Formula	Symmetry	System	Functional	Remark	Result	observed
Co4PtPd2Ni3	P4mm	-	LDA	-	net magnetic moment μ 1.0 μB per atom	-
Ni3Sb2	Ibam	+2% biaxial strain in the (001) plane	r2SCAN	-	mean atomic volume 16 A^3/atom	-
Sn2Ta2O7	C2/m	+1% biaxial strain in the (001) plane	PBEsol	-	mean atomic volume 14 A^3/atom	unstrained Sn2Ta2O7 (Fd-3m): volume = 13.08 Å³/atom (diffraction)
AgAu3In4O8	Imm2	-	HSE06	-	calculated band gap 1.0 eV	-
Al7PAs6	R3m	-	r²SCAN+rVV10	doubtful: it includes the strain energy of another functional's geometry	formation energy from the elements -0.6 eV per atom	-
MnCo2Mg3	P4/mmm	-	HSE06	doubtful: the run may have ended in a false, metastable or unconverged electronic or spin state	elastic stiffness constant C11 -191.0 GPa; elastic stiffness constant C12 -48.94 GPa; elastic stiffness constant C13 65.57 GPa	-
Ti2Co3Zn	R-3m	-	WC	-	mean atomic volume 12 A^3/atom	-
GaAl5N5Sb	P3m1	-	r²SCAN+rVV10	-	formation energy from the elements -1.3 eV per atom	-